First-principles data

AsCsTe2 (R3m) was studied in PBEsol, where its minimum optical phonon frequency ω_min at the Γ point (imaginary modes negative) equals 48.89 cm^-1.
Within HSE06, SrCa3O4 (strontium calcium oxide) (Pm-3m) is found to have a volume per atom of 14.7 Å³ per atom.
Pd3In intermetallic (Pm-3m) was studied in r2SCAN, where its unit-cell edge length a equals 3.999 angstrom, its crystal density equals 11.27 g/cm³, its mean NN distance equals 2.828 angstrom, its minimum distance from In to its nearest neighbors equals 2.828 angstrom and its maximum first-shell bond length around indium equals 2.828 angstrom.
Within HSE06, Rb2AgCuTe2 (rubidium silver copper telluride) (P-6m2) (on the lattice of K2AgCuTe2) is found to have a calculated VBM–CBM gap of 1.52 eV.
Al2As2InSb (P3m1) was studied in PBEsol+D3(BJ) (remark: without LO-TO splitting), where its highest Γ-point phonon frequency equals 370 cm^-1.
Within MACE-MPA-0 (machine-learned potential), BaSb2O6 (P4/mmm) is found to have an enthalpy of formation of -1.83 eV atom⁻¹.
Within r2SCAN, MgCdSe2 (P-4m2) (+1.5% biaxial strain in the (100) plane) is found to have a strain energy of 3.066 meV atom⁻¹ and a mean biaxial stress (tension positive) of 1.191 GPa.
CsBr2 (C2/m) was studied in HSE06, where its volume per atom equals 48.5 Å³ per atom.
Within HSE06, KLa2NbO6 (C2/m) (+1% biaxial strain in the (001) plane) (remark: without LO-TO splitting) is found to have a highest Γ-point phonon frequency of 809 cm^-1.
Rb2CaMgF6 (rubidium calcium magnesium fluoride) (Fm-3m) was studied in HISS (remark: doubtful), where its hole effective mass (harmonic mean over directions) equals 3.162 m₀.
Within r2SCAN, Cs2BaCd2O4 (cesium barium cadmium oxide) (C2/m) (remark: without LO-TO splitting) is found to have a highest Γ-point phonon frequency of 479 cm^-1.
Within r2SCAN, As3Ga2PSb2 (Pmm2) is found to have a volume per atom of 27.0 Å³ per atom.
Ca4La4IrRu intermetallic (I4/mmm) was studied in r2SCAN, where its D(E) averaged from about 0.2 eV below to about 0.2 eV above E_F equals 0.809 states/eV per atom.
SrCa4O5 (strontium calcium oxide) (C2/m) (-0.8% biaxial strain in the (001) plane) was studied in MACE-MPA-0 (machine-learned potential), where its strain energy equals 1.336 meV atom⁻¹ and its mean biaxial stress (tension positive) equals -1.837 GPa.
Sc6Sn2SiTe3 (C2/m) (at 1.5 GPa) was studied in PBEsol, where its volume per atom equals 23.3 Å³ per atom.
Within HSE06, Lu4PAsBiSb (P2/m) (remark: without LO-TO splitting) is found to have a highest Γ-point phonon frequency of 255 cm^-1.
GeS8Sn3 (C2) was studied in r2SCAN, where its crystal density equals 3.413 g/cm³, its mean NN distance equals 2.331 angstrom, its unit-cell edge length a equals 8.327 angstrom, its lattice parameter b equals 9.587 angstrom, its lattice parameter c equals 8.352 angstrom and its angle β between the conventional lattice vectors a and c equals 90.02 deg.
InGaPSb (Pmm2) was studied in revTPSS (remark: doubtful: it includes the strain energy of another functional's geometry), where its enthalpy of formation equals -0.09 eV atom⁻¹.
Within PBEsol, Ga3NSbAs (Cc) is found to have an average distance d_avg from As to the 4 nearest atoms of 2.455 angstrom and an average distance d_avg from Sb to the 4 nearest atoms of 2.603 angstrom.
Ag3NO3S (R3c) was studied in PBE0+SOC, where its arithmetic mean of the Voigt and Reuss shear moduli equals 11.38 GPa, its Hill-averaged Young's modulus equals 29.89 GPa, its single-crystal elastic constant C11 equals 44.33 GPa, its single-crystal elastic constant C12 equals 13.45 GPa, its single-crystal elastic constant C13 equals 21.35 GPa and its single-crystal elastic constant C33 equals 38.40 GPa.
CaRuO4 (calcium ruthenium oxide) (I41/a) (-1% biaxial strain in the (001) plane) was studied in PBEsol, where its highest spin moment of any atom equals 0.798 μ_B, its strain energy equals 1.379 meV atom⁻¹ and its mean biaxial stress (tension positive) equals -1.771 GPa.
Within AM05, SrNiH6 (strontium nickel hydride) (R-3m) is found to have a Debye temperature (elastic) of 415.2 K.
Within HSE06, Ba2Au3Ga (Pmm2) is found to have a D(E) averaged from about 0.2 eV below to about 0.2 eV above E_F of 0.474 states/eV per atom.
Within LDA, Mo2Ag2Cu intermetallic (I4mm) (+2.4% uniaxial strain along [001], other dimensions held) is found to have a calculated VBM–CBM gap of 0.00 eV.
Within r2SCAN, Ta4W5 intermetallic (P-3m1) is found to have a phonon-induced electrical resistivity parallel to the basal plane at 300 K of 6.273 μΩ·cm, a phonon-limited electrical resistivity ρ_c at 300 K of 8.244 μΩ·cm, a λ_e-ph of 0.318 and an electronic mean free path ℓ at 300 K of 13.23 nm.
BF4H3O (P-1) (at 6 GPa) was studied in HSE06+D3(BJ), where its volume per atom equals 7.6 Å³ per atom. Measurements on BF4H3O (P-1) at ambient pressure find a volume of 9.84 Å³/atom (diffraction).
Within PET-OMat-S (machine-learned potential), Zr2WMo3 intermetallic (R-3m) is found to have a single-crystal elastic constant C44 of 56.56 GPa, a ν (Hill average) of 0.352, a longitudinal wave speed c_L in a polycrystal of 5.233 km s⁻¹, a polycrystalline shear wave velocity of 2.500 km s⁻¹ and a Debye temperature (elastic) of 316.6 K.
Within PBEsol, monoclinic FOSc (P21/c) (remark: without LO-TO splitting) is found to have a highest Γ-point phonon frequency of 663 cm^-1.
Within r2SCAN, SrTe2 (strontium telluride) (C2/c) is found to have a volume per atom of 37.2 Å³ per atom.
Within rVV10, WTa2S5Te (Cm) is found to have a D(E) averaged from about 0.2 eV below to about 0.2 eV above E_F of 0.471 states/eV per atom.
Within LDA, BaSrAlNbO6 (F-43m) (remark: doubtful: the cell and its end members may not have kept one structure) is found to have a mixing enthalpy with respect to Fm-3m Sr2AlNbO6 and Fm-3m Ba2AlNbO6 of 8.82 meV atom⁻¹.
Within PET-OMAD-S (machine-learned potential), Sc2RuIn intermetallic (P4/mmm) (at 1 GPa) (remark: without LO-TO splitting) is found to have a highest Γ-point phonon frequency of 297 cm^-1.